Computed values

formula	space group	case	method	average volume per atom [Å^3/atom]	measured
CaY$_{3}$Au$_{4}$Li$_{4}$	Cm	-	PBEsol	20.2	-
Hf2NbIrO8	No. 35	-	PBEsol	11.9	-
ScAlN$_{2}$	P4/mmm	under 1.5 GPa	PET-OMat-S (machine-learned potential)	10.1	-
In$_{2}$Al$_{4}$P$_{3}$As$_{3}$	P3m1	-2% isotropic strain within the (0001) plane	PET-OMAD-S (machine-learned potential)	22.6	-
Na4GaI5	I4/m	-	r2SCAN	34.3	-
VFeF$_{6}$	R$\bar{3}$	+1% isotropic strain within the (0001) plane	PBEsol	14.0	-
Sr$_{3}$V$_{2}$O$_{8}$	R$\bar{3}$m	-1.2% isotropic strain within the (0001) plane	PET-OMAD-S+D3(BJ) (machine-learned potential)	13.2	unstrained Sr3V2O8 (R-3m): volume 14.10 Å³/atom (diffraction)
Au$_{2}$Pt	Immm	-	MACE-MPA-0 (machine-learned potential)	17.1	-